{"compound": "InNaTe2", "space_group": "I4/mcm", "system": "lattice parameters and atomic positions from r2SCAN+rVV10", "method": "HSE06 with spin-orbit coupling", "calculated minimum direct band gap [eV]": 1.52}
{"compound": "sodium trititanate (Na2Ti3O7)", "space_group": "P21/m", "system": "single point on the r2SCAN geometry", "method": "CAM-B3LYP", "calculated minimum direct band gap [eV]": 7.99, "experiment": "optical gap 3.7 eV (pristine, undoped, UV-vis diffuse reflectance)"}
{"compound": "manganese phosphorus trisulfide (MnPS3)", "space_group": "C2/m", "method": "LAK", "calculated minimum direct band gap [eV]": 2.41, "experiment": "optical gap 2.94 eV (with localised transitions between d levels at lower energies, at 5 K)"}
{"compound": "In2Li2SiSe6", "space_group": "Cc", "system": "lattice parameters and atomic positions from r2SCAN+rVV10", "method": "an optimally tuned hybrid with spin-orbit coupling", "calculated minimum direct band gap [eV]": 3.03, "experiment": "band gap 2.54 eV (powder)"}
{"compound": "rhombohedral titanium(III) fluoride", "method": "HSEsol", "calculated minimum direct band gap [eV]": 2.27}
{"compound": "Ca2Ge", "space_group": "Pnma", "system": "on the r2SCAN structure", "method": "r²SCAN0", "calculated minimum direct band gap [eV]": 1.51}
{"compound": "NbF5", "space_group": "C2/m", "method": "r2SCAN", "calculated minimum direct band gap [eV]": 5.56}
{"compound": "cubic BZO", "space_group": "Pm-3m", "system": "single point on the r2SCAN geometry", "method": "G0W0@r²SCAN", "calculated minimum direct band gap [eV]": 5.46, "experiment": "smallest direct gap 5.3 eV (cubic perovskite, Γ-Γ)"}
{"compound": "otavite (cadmium carbonate)", "method": "PBE0", "calculated minimum direct band gap [eV]": 6.36}
{"compound": "zinc blende magnesium sulphide", "method": "B3LYP", "calculated minimum direct band gap [eV]": 4.87}
{"compound": "corundum (aluminum oxide)", "system": "single point on the r2SCAN geometry", "method": "B3LYP", "calculated minimum direct band gap [eV]": 8.60, "experiment": "band gap 8.8 eV (α (sapphire))"}
{"compound": "M'-YTaO4", "space_group": "P2/c", "system": "on the r2SCAN structure", "method": "CAM-B3LYP", "calculated minimum direct band gap [eV]": 9.37, "experiment": "YTaO4 (C2/c): optical gap 5.0 eV (single crystal, absorption edge from Tauc plots of polarized transmittance)"}
{"compound": "ZrGeTe4", "space_group": "Cmc21", "system": "on the r2SCAN+rVV10 structure", "method": "PBE0", "calculated minimum direct band gap [eV]": 1.45}
{"compound": "lithium metasilicate (Li2SiO3)", "space_group": "Cmc21", "method": "HSE06+D3", "calculated minimum direct band gap [eV]": 7.74}
{"compound": "Nb2Tl4S11", "space_group": "P-1", "system": "lattice parameters and atomic positions from r2SCAN+rVV10", "method": "PBE0", "calculated minimum direct band gap [eV]": 2.57}
{"compound": "hexagonal chromium disilicide", "method": "r²SCAN0", "calculated minimum direct band gap [eV]": 2.60, "experiment": "smallest direct gap 0.67 eV (optical absorption)"}